Simulation summary

| compound | space group | case | theory | calculated smallest direct gap [eV] | experiment |
|---|---|---|---|---|---|
| CaRb<sub>2</sub>Cl<sub>2</sub>I<sub>2</sub> | I4/mmm | under an applied pressure of 6 GPa | B3LYP | 5.562 | - |
| Cu<sub>2</sub>SrO<sub>2</sub> | I4<sub>1</sub>/amd | uniaxial [110] strain of -1.6% | HSE06 | 3.076 | Cu2SrO2 (I41/amd): optical gap 3.34 eV (at an unstated temperature, by spectroscopic ellipsometry, on a polycrystal) |
| Mg<sub>3</sub>CaSe<sub>4</sub> | Cm | under an applied pressure of 3 GPa | HSEsol | 2.763 | - |
| Cs2Rb2BeAsP | R3m | +0.75% biaxial strain in the (0001) plane | DD-r²SCANH | 2.311 | - |